Calculated properties

We ran r2SCAN meta-GGA on B5N2PAs2 [#160] and found that its V/N is 10 Å^3/atom. We ran r2SCAN meta-GGA on IrNi5 [#12] (+1.6% uniaxial strain along [001]) and found that its net magnetization is 0.8 μB per atom. Measurements on CsSnCl3 (Pm-3m) find an optical gap of 2.83 eV (at room temperature, by diffuse reflectance, on a powder). When cubic cesium tin trichloride [#221] is calculated with DFT (PBEsol), the calculated lowest direct band-gap energy E_dir is 0.500 eV. We ran rMS-RPBEl on TiCoAl [#189] (remark: doubtful: it includes the strain energy of another functional's geometry) and found that its ΔEf is -0.5 eV per atom. We ran rVV10 on carbon ditelluride [#60] (remark: doubtful) and found that its conduction-band effective mass is 0.59 m₀. We ran r2SCAN meta-GGA on Cu2Ag6In [#71] and found that its ΔEf is 0.1 eV per atom. We ran DFT (PBEsol) on BaRhAsO6 [#163] and found that its V/N is 14 Å^3/atom. When VWMoSe6 [#156] is calculated with DFT-LDA, the largest local spin magnetic moment μ_spin is 0.001 μ_B. When AgZn2InSe4 [#6] is calculated with DFT (PBEsol), the average nearest-neighbor distance at the 4-coordinate In site is 2.617 Å. We ran HSE06 hybrid DFT on CoPd7 [#225] and found that its B0 is 168 GPa. When RbGeO [I4/mmm] is calculated with DFT (PBEsol), the ΔEf is -0.9 eV per atom. We ran PET-OMat-S (machine-learned potential) on BaCaCuZn4Ge3 [#115] and found that its V/N is 20 Å^3/atom. We ran r2SCAN meta-GGA on MnZrO3 [#161] (+1.5% biaxial strain in the (0001) plane) and found that its largest local spin magnetic moment μ_spin is 4.484 μ_B, its energy difference ΔE with respect to the unstrained lattice is 4.988 meV atom⁻¹ and its avg. in-plane stress (+ = tension) is 4.504 GPa. When La4As2SSe2 [C2/m] (-2% uniaxial strain along [010]) is calculated with r2SCAN meta-GGA, the lattice parameter a is 16.38 Å, the unit-cell parameter b is 4.310 Å, the cell parameter along the c axis is 7.457 Å, the density ρ is 5.764 g/cm³, the mean nearest-neighbor separation is 2.942 Å and the minimum first-shell distance around S is 2.819 Å. When FrNa2LiCu2P2 [#12] (at 1 GPa) is calculated with B3PW91, the strong-absorption edge at α = 10 × 10⁴ cm⁻¹ is 2.284 eV, the optical reflectance for 589 nm light is 29.86 %, the refractive index n (λ = 589 nm) is 3.391, the k at 589 nm is 0.241, the refractive index n (λ = 193 nm) is 1.480 and the k at 193 nm is 1.714. When Hf6CoGa2 [#189] is calculated with OFR2, the density of states within about 0.2 eV of the Fermi energy is 1.065 states/eV per atom. When Ti4C2AsSe [#187] (on the lattice of Hf4C2AsSe) is calculated with r2SCAN meta-GGA, the mean nearest-neighbor separation is 2.405 Å and the average nearest-neighbor distance at the 3-coordinate Ti site is 2.283 Å. When Al2InGa5As7Sb [#6] (-0.5% uniaxial strain along [001]) is calculated with HSEsol, the calculated E_gap is 0.4 eV. We ran r2SCAN meta-GGA on TiNb2Ge [#63] and found that its Debye temperature from elastic constants is 342.6 K. When Sc2Hf5ZrN8 [I4/mmm] (at 2 GPa) is calculated with r2SCAN meta-GGA, the V/N is 11 Å^3/atom. We ran HSE06+D3 on C8H8I4 [#14] (on the lattice of C8H8Br4) and found that its mean nearest-neighbor separation is 1.337 Å and its average distance from the I site to its first coordination shell is 2.078 Å. When chalcopyrite copper aluminum diselenide [#122] (+1% uniaxial strain along [001], other dimensions held) is calculated with SCAN, the energy difference ΔE with respect to the unstrained lattice is 0.397 meV atom⁻¹ and the uniaxial stress (tension positive) is 0.962 GPa. We ran PET-MAD-S 1.6 (machine-learned potential) on K2LiRhF6 [#225] and found that its ΔEf is -2.7 eV per atom. When Rb2SnPo2 [#72] is calculated with DFT (PBEsol), the mh* (harmonic average over directions) is 1.104 m₀. As measured, TiS2 (P-3m1) has a volume of 18.96 Å³/atom (diffraction). When 1T-titanium disulfide is calculated with r2SCAN+D3(BJ), the V/N is 19 Å^3/atom. When Pb2ZnF6 [I4/mmm] is calculated with HSE06 hybrid DFT, the density ρ is 7.741 g/cm³, the mean nearest-neighbor separation is 2.225 Å and the lattice parameter a is 3.990 Å. We ran MACE-MPA-0 (machine-learned potential) on CoIn4Ni8 [#12] and found that its wavenumber of the lowest-lying optical phonon at the Brillouin zone centre (negative if imaginary) is 55.75 cm^-1. When ScBi4Se7 [#164] is calculated with GFN1-xTB (tight binding), the second-order elastic constant C44 is 10.58 GPa and the Poisson's ratio νH in the Hill approximation is 0.215. When LiTiPb2O6 [#146] (+1.5% uniaxial strain along [1-100]) is calculated with BLYP, the calculated E_gap is 0.0 eV. We ran rVV10 on AsSbSeTe2 [R3m] (remark: without LO-TO splitting) and found that its maximum zone-center phonon frequency (no LO-TO splitting) is 183 cm^-1. When SrPdAgAsSb [#129] is calculated with r2SCAN meta-GGA, the V/N is 23 Å^3/atom. We ran DFT-LDA on hexagonal Ni3In (at 4 GPa) and found that its density of states within about 0.2 eV of the Fermi energy is 1.266 states/eV per atom, its degree of spin polarisation around EF is -20.92 % and its largest local spin magnetic moment μ_spin is 0.115 μ_B.